First-principles data

Q: What does HSE06@PBE give for InGaP2 [P3m1] (-1.2% biaxial strain in the (0001) plane)?
A: The computed smallest direct gap is 1.508 eV.
Experimentally, unstrained InGaP2 (alloy, F-43m) has a band gap of 1.9 eV (295 K).

Task: estimate the RPBE result for a sheet of MoSe2 (+1% biaxial strain in its plane).
Answer: computed smallest direct gap 1.259 eV

Task: estimate the PBE+D3(BJ) result for the gallium aluminum nitride GaAl2N3 [#156] (+1.5% (10-10) biaxial strain).
Answer: computed smallest direct gap 2.713 eV
Experiment gives GaAl2N3 (alloy, P63mc) a band gap of 4.87 eV (film, optical transmittance and reflectance).

Q: What does HSE06@PBE give for GeC [P3m1] (-4.5% biaxial strain in the (0001) plane, other dimensions held)?
A: The computed smallest direct gap is 4.315 eV.

Task: estimate the HSE06@PBE result for SrH4O3 [#26] (+1.6% (100) biaxial strain).
Answer: computed smallest direct gap 6.262 eV

Task: estimate the HSE06@PBE result for the indium gallium phosphide In2GaP3 [#44] (+0.75% uniaxial deformation along [100]).
Answer: computed smallest direct gap 1.797 eV

Task: estimate the PBEsol result for In5P3As2 [R3m] (remark: doubtful: the gap is so narrow that the bands may be crossed or inverted).
Answer: computed smallest direct gap 0.070 eV
As measured, In5P3As2 (alloy, F-43m) has a band gap of 0.93 eV (film, 4 K, photoluminescence).

Task: estimate the HSE06+D3(BJ) result for ordered Na0.5Li0.5I3O8 [#81].
Answer: computed smallest direct gap 4.339 eV

Task: estimate the HSE06@PBE result for Ga3AlN4 [P3m1].
Answer: computed smallest direct gap 3.494 eV
Experimentally, Ga3AlN4 (alloy, P63mc) has a band gap of 3.95 eV (film, 106 nm, 300 K, spectroscopic ellipsometry).

Task: estimate the AM05 result for Li2TaSbO6 [#148].
Answer: computed smallest direct gap 3.084 eV

Task: estimate the HSE06@PBE result for beta-Li3PO4 [Pmn21].
Answer: computed smallest direct gap 7.799 eV
When Li3PO4 (γ, Pnma) is measured, the band gap is 8.0 eV (single crystal).

Task: estimate the PBE0@PBE result for SiO2 [P6422] (-3.6% biaxial strain in the (11-20) plane, other dimensions held).
Answer: computed smallest direct gap 8.632 eV
In experiments on unstrained SiO2 (P42/mnm), the optical gap is 8.75 eV (single crystal, 290 K, optical absorption threshold).

Task: estimate the vdW-DF-C09 result for ordered Hf0.75Ti0.25S2 [#115].
Answer: computed smallest direct gap 0.330 eV

Task: estimate the PBE result for the manganese zirconium oxide MnZrO3 [#148].
Answer: computed smallest direct gap 2.363 eV

Task: estimate the optB88-vdW result for ordered Hf0.5Ti0.5O2 [#14] (+2% uniaxial deformation along [100]).
Answer: computed smallest direct gap 2.161 eV

Q: What does mBJ give for Sr3MgPtO6 [R-3c] (+1.6% uniaxial strain along [1-100])?
A: The computed smallest direct gap is 3.720 eV.

Q: What does r2SCAN give for the tin platinum sulfide SnPtS4 [#156] (remark: doubtful: the k-points may have missed a band edge, or a crossing of bands)?
A: The computed smallest direct gap is 1.644 eV.

Q: What does HSE06@PBE give for BC2N [#17] (pressure: 2 GPa)?
A: The computed smallest direct gap is 3.368 eV.

Q: What does HSE06@PBE give for Ba2OI2 [#65] (-1% uniaxial deformation along [010])?
A: The computed smallest direct gap is 3.612 eV.

Q: What does optB88-vdW give for ordered Si0.125Ge0.875 [#215]?
A: The computed smallest direct gap is 0.149 eV.

Q: What does LDA give for HfSSe [#12]?
A: The computed smallest direct gap is 0.471 eV.

Task: estimate the B3LYP+D3(BJ)-ATM result for rhombohedral double perovskite Ba2BiTaO6.
Answer: computed smallest direct gap 4.061 eV
When Ba2BiTaO6 (R-3) is measured, the band gap is 3.2 eV (film, 40 nm, optical absorption).

Q: What does HSE03 give for ordered AgIn0.5Ga0.5O2 [#187]?
A: The computed smallest direct gap is 2.233 eV.

Q: What does PBE give for cubic MgPb2TeO6?
A: The computed smallest direct gap is 2.280 eV.